[GGA-PBEsol] WVO4 (space group Pc): volume = 10.4 Å^3/atom
[SevenNet-l3i5 (machine-learned potential)] AgCuGeSe3 (space group #8): volume = 24.4 Å^3/atom
[r²SCAN] ScGaBiAlO6 (space group #146): volume = 10.9 Å^3/atom
[GGA-PBEsol] MgZn2S3 (space group #156): volume = 20.3 Å^3/atom
[MACE-MPA-0 (machine-learned potential)] aluminum tantalate (space group #88): volume = 9.9 Å^3/atom [experimental value: AlTaO4 (C2/m): volume 11.73 Å³/atom (diffraction)]
[DFT-LDA] yttrium chloride (space group #12): volume = 28.0 Å^3/atom [experimental value: volume 31.05 Å³/atom (diffraction)]
[PET-OMAD-S (machine-learned potential)] YCdInO4 (space group #160), under 7.5 GPa pressure: volume = 14.2 Å^3/atom
[MACE-MPA-0 (machine-learned potential)] Zr3N2O3 (space group #36), (001) in-plane biaxial strain of +1.5%: volume = 15.1 Å^3/atom
[PBE+D3(BJ)] HgZnS2 (space group #156), (10-10) in-plane biaxial strain of +0.5%: volume = 22.9 Å^3/atom
[SevenNet-0 (machine-learned potential)] Ge3TiO8 (space group #10): volume = 10.0 Å^3/atom
[GGA-PBE] TiW2 (space group Cmmm): volume = 16.1 Å^3/atom
[PBEsol+D3(BJ)] BiSbTe2 (space group #156): volume = 31.1 Å^3/atom